Calculated properties

crystal, space group, system, experiment, theory, remark, result
ordered Sn0.5Ge0.5O2, P2_1/c, "(010) slab, 4.7-Å-thick slab", -, DFT-PBE, -, conduction band minimum below the vacuum level 6.22 eV
ordered Mg0.5Zn0.5O, R-3m, "(11-20) slab, 7.6-Å-thick slab", "Mg0.5Zn0.5O (alloy, P63mc): band gap 4.5 eV (film)", DFT-PBE, -, computed band gap 0.87 eV
Ag3Au, -, "(111)-oriented film, slab thickness of about 7 Å", -, PBE+D3(BJ), -, density of states within about 0.2 eV of the Fermi energy 0.484 states/eV per atom
ordered Ge0.5Si0.5O2, P2_1, "(001) slab, 21.1-Å-thick slab", -, DFT (LDA), -, computed Eg (direct) 2.864 eV
ordered Cd0.5Hg0.5S0.5Se0.5, R3m, "Sb(Hg), at a (0001) biaxial strain of -1.5% (ordered structure's axes), site fraction 1/7", -, SevenNet-0+D3(BJ) (machine-learned potential), -, substitutional energy 0.24 eV
alpha-quartz silica, -, "B(Si), 11.1% B-doped", "undoped SiO2 (quartz, P3121): band gap 9.0 eV (approximate)", DFT-PBE, -, computed widest band gap in the vicinity of the Fermi level 5.449 eV; computed energy gap between occupied and unoccupied states 0.000 eV
rhombohedral bismuth telluride, R-3m, "nanosheet, layer number N = 1", "Bi2Te3 (R-3m): band gap 0.1 eV (film, 2 layers, Scanning tunnelling spectroscopy)", PBEsol+D3(BJ), -, computed band gap 0.91 eV
InGaPAs, P3m1, "(11-20) surface, 8.1 Å film", -, PBE+D4, -, ionization energy 5.20 eV
ordered MgGa0.5Al1.5O4, R-3m, "Al(Mg) (q = 0), 28-atom cell, μi = μi(pure element)", -, DFT-PBEsol, -, E_f 2.21 eV
NiCu2, Immm, "(010) slab, 10.6-Å-thick slab", -, EAM (force field), -, surface energy γ 2.45 J/m²
VNbO5, P2/m, -, -, LAK, doubtful, me* 1.43 m₀
Ta2NbVC2, P3m1, "Ti substituting for V (site 1 of 2), 25% Ti", -, DFT-PBE, -, computed energy gap between occupied and unoccupied states 0.000 eV
W3MoGe3Si5, Cm, -, -, PET-MAD-S 1.6 (machine-learned potential), -, enthalpy of formation -0.16 eV atom⁻¹
ordered Zr0.5Ti0.5O2, I-4m2, "Sb(Ti), 1-in-5 replacement", -, PET-OMat-S+D3(BJ) (machine-learned potential), -, substitutional energy 5.44 eV
β-H2CdO2, -, "v(H) (q = 0), periodic cell with 30 atoms", -, r2SCAN+D3(BJ), -, total spin moment per cell 0.996 μB; maximum spin magnetic moment on a single atom 0.697 μB
magnesium telluride, P6_422, "(10-10) slab, 6.5-Å-thick slab", -, DFT-r2SCAN, -, average nearest-neighbor distance ⟨dNN⟩ 2.704 Å; vertical distance between the film's topmost and bottommost nuclei 3.872 Å; minimum atomic pair distance r_min 2.682 Å
TiN, I4/mmm, under -0.75% of biaxial strain in the (001) plane, -, DFT-PBE, -, density of states within about 0.4 eV of the Fermi energy 0.407 states/eV per atom
Y3Sb2As, Immm, -, -, DFT-PBE, -, atomic volume 28.1 Å^3/atom
ordered Hf0.4Ti0.6N, R-3m, "C(N) (next to 6 Hf), 6.67% C-doped", -, DFT-PBE, -, density of states within about 0.4 eV of the Fermi energy 0.385 states/eV per atom
HfNbN2, P4/mmm, -, -, DFT-PBEsol, doubtful: the cell and its end members may not have kept one structure, mixing energy relative to HfN and NbN in the Fm-3m structure 6.451 meV atom⁻¹
Co3Al4, Cm, -, -, EAM (force field), -, atomic volume 14.2 Å^3/atom
Hf4Co7Ge6, Im-3m, "v(Co) (q = 0) (4-fold site), 34-atom cell, μi = μi(pure element)", -, PET-OMat-S (machine-learned potential), -, E_f 1.35 eV
B5N2P3, Imm2, "(010) slab, 22.2-Å-thick slab", -, PBE+D3(BJ), doubtful: it includes the strain energy of another functional's geometry, surface energy γ 2.15 J/m²
HfCoNiSi2, I-4m2, -, -, DFT-PBEsol, -, density of states within about 0.2 eV of the Fermi energy 0.705 states/eV per atom; spin polarization near EF 5.27 %; maximum spin magnetic moment on a single atom 0.253 μB
K4ZnP2, R-3m, "(11-20) slab, 5.7-Å-thick slab", -, DFT-HSE06, -, conduction band minimum below the vacuum level 1.36 eV
Ti3Nb2N5, Immm, "(001) slab, 22.8-Å-thick slab", -, DFT-PBEsol, -, surface energy γ 2.80 J/m²
AgBP2S6, C2, -, -, PW91, -, hole eff. mass (directional harmonic avg.) 0.935 m₀
MnP-type iridium monosilicide, -, -, -, DFT-PBEsol, -, density of states within about 0.2 eV of the Fermi energy 0.398 states/eV per atom
GaAlP2, Pmc21, "(110) surface, 10.0 Å film", -, DFT-PBEsol, -, surface energy γ 0.82 J/m²
ordered In0.2Ga0.6Al0.2P, R3m, -, -, rev-vdW-DF2, -, computed widest band gap in the vicinity of the Fermi level 1.148 eV; computed energy gap between occupied and unoccupied states 1.148 eV
Ta2Si, I4/mcm, -, -, DFT-PBEsol, -, density of states within about 0.4 eV of the Fermi energy 0.592 states/eV per atom
Ag2PdP2O7, C2/c, -, -, DFT-PBE, -, computed widest band gap in the vicinity of the Fermi level 1.113 eV; computed energy gap between occupied and unoccupied states 1.113 eV